Calculated properties

Compound; Space group; Case; observed; Method; Remark; Result
Pd6NiCu; P4/mmm; -; -; PBEsol; -; "density of states within about 0.4 eV of the Fermi level 1.389 states/eV per atom; spin polarisation near the Fermi level -24.10 %; largest spin moment on one atom 0.753 μB"
rhombohedral ZnSe (zinc selenide); R3m; substitutional Ag impurity at the Zn site (site 1 of 3), 1 in 12; undoped ZnSe (sphalerite, F-43m): band gap 2.58 eV (at Γ); HSE06; -; "theoretical widest gap near the Fermi level 2.051 eV; theoretical gap between filled and empty levels 0.000 eV"
monoclinic Ni3Se4O10Cl2; C2/m; substitutional Fe impurity at the Ni site (site 1 of 2), 16.7% Fe; -; r2SCAN; not the ground state; "net spin moment of the cell 14 μB; largest spin moment on one atom 3.574 μB"
trigonal Mg3ZrCu8; P3m1; substitutional Co impurity at the Cu site (site 1 of 4), 1 in 24; -; r2SCAN+rVV10; -; "density of states within about 0.4 eV of the Fermi level 0.433 states/eV per atom; spin polarisation near the Fermi level -4.06 %; net spin moment of the cell 1.846 μB; largest spin moment on one atom 1.822 μB"
Sr2PtNiO6; R-3; neutral Sr vacancy, 40-atom cell; -; PBEsol; -; theoretical gap between filled and empty levels 0.000 eV
monoclinic ordered ZnS0.25Se0.75; Cm; neutral S-on-Se antisite defect (site 2 of 3), 32-atom cell; -; HSE06; -; "theoretical widest gap near the Fermi level 2.487 eV; theoretical gap between filled and empty levels 2.487 eV"
Hf2Ta2C3; P-1; neutral C interstitial, 35-atom cell, from the pure elements; -; MACE-MPA-0 (machine-learned potential); -; defect formation energy -1.26 eV
NbSi7C8; P-4m2; In substituting for Si (site 3 of 3), 1 in 14; -; N12; -; density of states within about 0.4 eV of the Fermi level 0.196 states/eV per atom
orthorhombic perovskite cadmium metastannate; -; substitutional Ge impurity at the Sn site, 1 in 8; -; r2SCAN+D3(BJ)-ATM; -; substitution energy 0.60 eV
cubic CdPo (cadmium polonide); F-43m; (110)-oriented surface, 14.2 Å film; -; r2SCAN+D3(BJ); -; theoretical smallest direct gap 0.763 eV
hexagonal MgPtSn; P-62m; substitutional Al impurity at the Pt site (next to 3 Mg and 6 Sn), 1 in 9; -; PBEsol; -; density of states within about 0.4 eV of the Fermi level 0.339 states/eV per atom
cubic K4Ta3BiO12; Im-3m; neutral Ne interstitial defect, 40-atom cell; -; HSE12s+SOC; -; "theoretical widest gap near the Fermi level 2.574 eV; theoretical gap between filled and empty levels 2.574 eV"
trigonal Hf3SSeTe4; P3m1; neutral vacancy on the Te sublattice (site 3 of 4), 36-atom cell; -; r2SCAN+rVV10; -; density of states within about 0.4 eV of the Fermi level 0.263 states/eV per atom
tetragonal Zr5RhZn4; P4/mmm; -; -; PBEsol; -; "density of states within about 0.2 eV of the Fermi level 0.515 states/eV per atom; shear modulus (Hill average) 38.18 GPa; Young's modulus (Hill average) 104.2 GPa; elastic constant C11 160.1 GPa; elastic constant C12 118.5 GPa; elastic constant C13 110.1 GPa"
monoclinic ordered W0.2Mo0.8S2; Cm; nanosheet, 1 layer; W0.2Mo0.8S2 (alloy, P63/mmc): optical gap 1.82 eV (monolayer, PL emission energy, photoluminescence); HSE12; -; "theoretical smallest direct gap 2.341 eV; hole mass (harmonic mean over directions) 0.431 m_e"
monoclinic Cs2BaCd2O4(010); C2/m; 7.9 Å film; -; r2SCAN; -; ionization energy 3.66 eV
MnP-type tungsten phosphide; Pnma; -; volume 14.39 Å³/atom (diffraction); r2SCAN; -; volume 14.5 Å³/atom
Y4ZnC2Bi; P-6m2; (11-20) surface, 9.1 Å film; -; HSE06; -; work function 2.86 eV
orthorhombic NbAu2(001); Cmcm; 7.2 Å film; -; r2SCAN+SOC; -; density of states within about 0.2 eV of the Fermi level 0.657 states/eV per atom
orthorhombic In2GaAl2B3P8; P222; -; -; LDA; doubtful: it includes the strain energy of another functional's geometry; energy of formation -0.16 eV/atom
orthorhombic CuGeO3; Pmma; Bi substituting for Ge, 12.5% Bi; -; HLE16; "not the ground state; doubtful: the moment doesn't fit the electron count, so bands are partly filled on this k-mesh"; theoretical gap between filled and empty levels 0.000 eV
Mg3HgZn2Te6; P3m1; Tl substituting for Hg, 1 in 4; -; r2SCAN; -; "lattice constant a 4.496 Å; lattice constant c 22.36 Å; mean distance from the doped site to its 4 nearest neighbours 2.997 Å; change in volume per atom 0.922 %"
tetragonal Rh2ZnIn2; P4/mbm; neutral Zn-on-In antisite defect, 30-atom cell; -; r2SCAN+rVV10+SOC; -; density of states within about 0.4 eV of the Fermi level 0.370 states/eV per atom
baddeleyite-type TaNO; -; -; band gap 2.5 eV; evGW@r2SCAN; -; "theoretical widest gap near the Fermi level 2.924 eV; theoretical gap between filled and empty levels 2.924 eV"